Formula & Space group & System & Functional & Remark & Result & measured \\
\hline
F$_6$NiRh & R$\bar{3}$, #148 & (0001) biaxial strain, ε = +1.2% & HSE06 hybrid DFT & - & calculated band gap 2.03 eV & - \\
HfMgO$_6$Sc$_2$ & R3, #146 & - & MN15 & - & calculated band gap 8.19 eV & - \\
AgAlSc$_2$ & P4/mmm, #123 & - & HSE06 hybrid DFT & - & lowest optical-branch frequency at the BZ center (negative for an imaginary mode) 115.3 cm⁻¹ & - \\
ordered ScInSe$_{2.5}$S$_{0.5}$ & Cm, #8 & - & rVV10 & - & mean bond length between the Sc site and its 6 nearest neighbours 2.743 angstrom & - \\
Ta2Co & I4/mcm & - & r2SCAN meta-GGA & without LO-TO splitting & top zone-centre optical mode 327 cm⁻¹ & - \\
ScCuSnS3 & Cmc21 & - & DFT (PBEsol) & - & Debye temperature Θ$_D$ from the average sound velocity 332.9 K & - \\
wurtzite zinc sulphide & P6$_3$mc, #186 & uniaxial [11$\bar{2}$0] strain of -1.2% & DFT (PBEsol) & - & volume per atom 19.1 Å³/atom & unstrained ZnS (P63mc): volume 19.81 Å³/atom (diffraction) \\
AlPd$_4$ZnZr$_2$ & P$\bar{3}$m1, #164 & - & PBEsol+DMFT & - & largest lasting magnetic moment of any d shell in the paramagnetic regime 0.018 Bohr magnetons; maximum short-time (τ = 0) d-shell moment 0.767 Bohr magnetons; effective mass enhancement 1.006 & - \\
AlNb$_2$W$_3$ & P4/mmm, #123 & - & r2SCAN meta-GGA & without LO-TO splitting & top zone-centre optical mode 344 cm⁻¹ & - \\
AgAlSiTeSe3 & P1 & - & TASK & doubtful & hole effective mass (harmonic mean over directions) 1.289 m0 & - \\
CdCsSb & P4/nmm, #129 & at the lattice parameters of CsCdAs & DFT (PBEsol) & - & DOS within ~0.2 eV of E$_F$ 0.065 states/eV per atom & - \\
ordered Hf$_{0.6}$Zr$_{0.4}$S$_{1.2}$Se$_{0.8}$ & P3m1, #156 & at a pressure of 0.5 GPa & HISS & - & calculated minimum direct band gap 1.824 eV & - \\
InO$_2$PS$_2$ & P1, #1 & at the lattice parameters of GaPO$_2$S$_2$ & HSE06 hybrid DFT & - & mean nearest-neighbour (NN) spacing 1.781 angstrom; mean bond length between the In site and its 2 nearest neighbours 2.068 angstrom & - \\
Rh$_3$Ru & Pm$\bar{3}$m, #221 & - & HSE06 hybrid DFT & - & enthalpy of formation 0.05 eV atom⁻¹ & - \\
LiLuOS & P4/nmm & - & mTASK & - & electron effective mass 0.41 m0 & - \\
AlHRbSb & R3m, #160 & - & PET-MAD-S 1.6 (machine-learned potential) & - & Voigt–Reuss–Hill shear modulus 17.40 GPa; Young's modulus (Voigt–Reuss–Hill average) 43.19 GPa; elastic tensor component C$_{11}$ 60.75 GPa; elastic tensor component C$_{12}$ 20.97 GPa; elastic tensor component C$_{13}$ 11.14 GPa; elastic tensor component C$_{33}$ 46.73 GPa & - \\